First-principles data

La2O2Se (lanthanum oxyselenide) (space group P-3m1) / PBEsol / C44: 62.17 GPa / highest Gamma-point phonon wavenumber of the calculated cell: 447.3 cm^-1 / ν_VRH: 0.284 / longitudinal sound velocity v_l (polycrystalline): 5.129 km/s / speed of sound (shear waves, polycrystal): 2.819 km/s / Debye temperature Θ_D from the average sound velocity: 344.0 K
Ga2AlBN4 (space group P-42m) / PET-OMat-S+D3(BJ) (machine-learned potential) / C44: 183.7 GPa / ν_VRH: 0.234 / empirically estimated Vickers hardness: 21.33 GPa / longitudinal sound velocity v_l (polycrystalline): 9.001 km/s / speed of sound (shear waves, polycrystal): 5.303 km/s / Debye temperature Θ_D from the average sound velocity: 822.1 K
rock-salt magnesium monoxide, 1.5 GPa / PBE / C44: 145.2 GPa / ν_VRH: 0.190 / longitudinal sound velocity v_l (polycrystalline): 9.583 km/s / speed of sound (shear waves, polycrystal): 5.926 km/s / Debye temperature Θ_D from the average sound velocity: 919.7 K [experiment: MgO (Fm-3m) at ambient pressure: C44 = 148 GPa (single crystal, 298 K, adiabatic), longitudinal speed of sound = 9.5 km/s (298 K), Debye temperature = 950 K (from elastic constants, approximate value); MgO (cubic, Fm-3m) at ambient pressure: Poisson's ratio = 0.18; MgO (periclase, Fm-3m) at ambient pressure: transverse speed of sound = 6.01 km/s]
LuScInN3 (space group I4mm) / PET-MAD-S 1.6 (machine-learned potential) / C44: 137.2 GPa / ν_VRH: 0.207 / longitudinal sound velocity v_l (polycrystalline): 6.477 km/s / speed of sound (shear waves, polycrystal): 3.938 km/s / Debye temperature Θ_D from the average sound velocity: 559.9 K
half-Heusler MgNiSb (space group F-43m) / PBEsol / C44: 46.98 GPa / ν_VRH: 0.279 / longitudinal sound velocity v_l (polycrystalline): 5.019 km/s / speed of sound (shear waves, polycrystal): 2.779 km/s / Debye temperature Θ_D from the average sound velocity: 351.0 K
Ba2CuO2Cl (space group R-3m) / PET-OMAD-S (machine-learned potential) / C44: 11.52 GPa / ν_VRH: 0.360 / longitudinal sound velocity v_l (polycrystalline): 3.670 km/s / speed of sound (shear waves, polycrystal): 1.716 km/s / Debye temperature Θ_D from the average sound velocity: 198.1 K
chalcopyrite copper gallium ditelluride / PET-OMAD-S (machine-learned potential) / C44: 30.92 GPa / highest Gamma-point phonon wavenumber of the calculated cell: 201.7 cm^-1 / ν_VRH: 0.316 / longitudinal sound velocity v_l (polycrystalline): 3.724 km/s / speed of sound (shear waves, polycrystal): 1.933 km/s / Debye temperature Θ_D from the average sound velocity: 214.9 K [experiment: longitudinal speed of sound = 3.817 km/s, transverse speed of sound = 2.12 km/s (by ultrasonic pulses), Debye temperature = 226.2 K (extrapolated to 0 K)]
HfMoC (space group P3m1) / PET-MAD-S 1.6 (machine-learned potential) / C44: 33.37 GPa / ν_VRH: 0.351 / longitudinal sound velocity v_l (polycrystalline): 5.162 km/s / speed of sound (shear waves, polycrystal): 2.474 km/s / Debye temperature Θ_D from the average sound velocity: 344.3 K
ZrSiC2 (space group P3m1) / PET-MAD-S 1.6 (machine-learned potential) / C44: 76.42 GPa / ν_VRH: 0.287 / longitudinal sound velocity v_l (polycrystalline): 7.751 km/s / speed of sound (shear waves, polycrystal): 4.233 km/s / Debye temperature Θ_D from the average sound velocity: 591.1 K
B2 ScRu / r²SCAN / C44: 43.80 GPa / directionally averaged bare plasma frequency: 7.594 eV / direction-averaged ρλ: 6.562 10⁻¹⁶ Ω m² / ν_VRH: 0.335 / longitudinal sound velocity v_l (polycrystalline): 5.512 km/s / speed of sound (shear waves, polycrystal): 2.748 km/s
NbSiC2 (space group P-4m2) / SevenNet-0 (machine-learned potential) / C44: 55.16 GPa / ν_VRH: 0.360 / longitudinal sound velocity v_l (polycrystalline): 6.846 km/s / speed of sound (shear waves, polycrystal): 3.204 km/s / Debye temperature Θ_D from the average sound velocity: 464.2 K
zircon-type scandium(III) phosphate / PBEsol / C44: 99.00 GPa / highest Gamma-point phonon wavenumber of the calculated cell: 1055 cm^-1 / ν_VRH: 0.282 / longitudinal sound velocity v_l (polycrystalline): 8.698 km/s / speed of sound (shear waves, polycrystal): 4.789 km/s / Debye temperature Θ_D from the average sound velocity: 726.7 K
fluorite-type ScH2 (space group Fm-3m) / PBEsol / C44: 81.79 GPa / ν_VRH: 0.235 / longitudinal sound velocity v_l (polycrystalline): 8.055 km/s / speed of sound (shear waves, polycrystal): 4.741 km/s / Debye temperature Θ_D from the average sound velocity: 757.5 K
Ga3P2Sb (space group I-4m2) / PET-OMAD-S (machine-learned potential) / C44: 46.30 GPa / ν_VRH: 0.269 / empirically estimated Vickers hardness: 5.406 GPa / longitudinal sound velocity v_l (polycrystalline): 4.857 km/s / speed of sound (shear waves, polycrystal): 2.731 km/s / Debye temperature Θ_D from the average sound velocity: 319.7 K
BaMg2 (space group P6_3/mmc) / PET-OMAD-S (machine-learned potential) / C44: 10.72 GPa / ν_VRH: 0.285 / longitudinal sound velocity v_l (polycrystalline): 3.290 km/s / speed of sound (shear waves, polycrystal): 1.804 km/s / Debye temperature Θ_D from the average sound velocity: 187.8 K
MgLiBi (space group F-43m) / PBEsol / C44: 23.78 GPa / ν_VRH: 0.305 / longitudinal sound velocity v_l (polycrystalline): 3.166 km/s / speed of sound (shear waves, polycrystal): 1.678 km/s / Debye temperature Θ_D from the average sound velocity: 197.5 K